DFT results

According to r2SCAN+D4, orthorhombic MgSiN₂ in Pna2₁ (remark: without LO-TO splitting) has a highest-frequency Γ mode without LO–TO splitting of 974 cm-1. In experiments on it, the highest zone-centre phonon is 1026 cm⁻¹ (wurtzite-derived orthorhombic, powder, Raman).
At the hybrid DFT (HSE06) level, YLaRbKTe₂S₂ in P2/m shows an incompressibility of 32 GPa.
At the MACE-MPA-0 (machine-learned potential) level, Al₅Ag in C2/m shows a Voigt–Reuss–Hill shear modulus of 20.19 GPa, a Young's modulus (Voigt–Reuss–Hill average) of 56.03 GPa, a Hill-averaged Poisson ratio of 0.388, a longitudinal sound speed in the polycrystalline material of 5.231 km/s, a v_t (polycrystal) of 2.240 km/s and a θ_D from elastic constants of 294.9 K.
At the vdW-DF3-opt2 level, Zn₃S₂Se in Immm shows a ΔH_f of -0.55 eV per atom.
According to mTASK, Bi₃YO₄Se₂ in Amm2 (+0.5% isotropic strain within the (001) plane) has a calculated E_gap of 2.36 eV.
According to DFT-PBEsol, ordered Mg₀.₂₅Cd₀.₇₅ in Pm3̄m has a c44 of 9.62 GPa, a Hill-averaged Poisson ratio of 0.400, a longitudinal sound speed in the polycrystalline material of 3.174 km/s, a v_t (polycrystal) of 1.297 km/s and a θ_D from elastic constants of 159.5 K.
At the r2SCAN+D4 level, TlLi₂AsO₄ in I4̄2m (remark: without LO-TO splitting) shows a highest-frequency Γ mode without LO–TO splitting of 786 cm-1.
According to DFT-PBEsol, ZrCoZnIn in F-43m has an incompressibility of 139 GPa.
According to r2SCAN+rVV10, MnGeO₃ in Pmma (remark: not the ground state; doubtful: two programs disagree under rVV10) has a lattice parameter along the a axis of 8.210 Å and a lattice parameter c of 4.828 Å.
According to WC, ordered In₀.₂₅Ga₀.₂₅Al₀.₅N in P4̄2m has a calculated minimum direct band gap of 1.841 eV.
According to r2SCANh, CrCl₃ in R3̄c has a volume per atom of 20.6 Å^3/atom. Experiment gives CrCl3 (P3212) a volume of 22.60 Å³/atom (diffraction).
At the DFT-PBEsol level, GaB₂N₂P in I4̄m2 (3 GPa) shows a volume per atom of 9.4 Å^3/atom.
According to OFR2, SrSbBiO₆ in P312 (uniaxial strain ε = -1.5% along [112̄0]) has an energy difference ΔE with respect to the unstrained lattice of 1.285 meV per atom and an axial stress under uniaxial loading (tensile positive) of -1.798 GPa.
At the DFT (r2SCAN) level, ordered MgSe₀.₅Te₀.₅ in P3m1 (1.5 GPa) shows a minimum optical phonon frequency ω_min at the Γ point (imaginary modes negative) of 48.34 cm-1, a κ_l,avg (300 K) of 11.13 W/(m K), a κ_L perpendicular to c at room temperature of 11.94 W/(m K), a lattice thermal conductivity κ_L along c at room temperature of 9.513 W/(m K) and a lattice thermal conductivity (κ_xx + κ_yy + κ_zz)/3 at room temperature with one isotope per element of 11.74 W/(m K).
According to EAM (force field), AlPt₆Ta in P4/mmm (remark: without LO-TO splitting) has a highest-frequency Γ mode without LO–TO splitting of 261 cm-1.
According to PBEsol+DMFT, Ir₂Nb₂La in Fmmm has a maximum PM-phase persistent d-shell moment of 0.073 μ_B, a largest instantaneous d-shell magnetic moment of 1.723 μ_B and a quasiparticle mass renormalisation of 1.050.
At the MACE-MPA-0 (machine-learned potential) level, ordered GaAs₀.₇₅Sb₀.₂₅ in R3m (remark: without LO-TO splitting) shows a highest-frequency Γ mode without LO–TO splitting of 241 cm-1.
According to WC, L12 TiPd3 in Pm-3m has a DOS near E_F (about ±0.4 eV) of 0.904 states/eV per atom.
According to DFT (r2SCAN), Pt in Fm-3m (+3% uniaxial strain along [111], other dimensions held) has an in-plane ρ_0 × λ (⊥ c) of 3.548 10⁻¹⁶ Ω m², an out-of-plane (c-axis) ρλ product of 4.113 10⁻¹⁶ Ω m², an energy difference ΔE with respect to the unstrained lattice of 13.54 meV per atom and an axial stress under uniaxial loading (tensile positive) of 9.152 GPa.
According to DFT-PBEsol, Al2CO in P-4m2 has a c13 of 123.2 GPa, a c33 of 159.1 GPa, a c44 of 133.9 GPa, a Hill-averaged Poisson ratio of 0.252, a longitudinal sound speed in the polycrystalline material of 9.529 km/s and a v_t (polycrystal) of 5.487 km/s.
At the DFT-PBEsol level, AgNa₃Cs₂F₆ in C2 shows an incompressibility of 37 GPa.
At the HSE06+BSE level, zinc-blende BeS (remark: doubtful: the k-points may have missed a band edge, or a crossing of bands) shows a binding energy E_b of the lowest-energy direct exciton of 0.377 eV.
According to DFT-PBEsol, Zn₆CuMn in P4/mmm (-2% isotropic strain within the (001) plane) has a net spin moment of 0.36 μB/atom.
According to AM05, TiTaGe₂Si₂ in C2 (remark: doubtful: it includes the strain energy of another functional's geometry) has a ΔH_f of -0.51 eV per atom.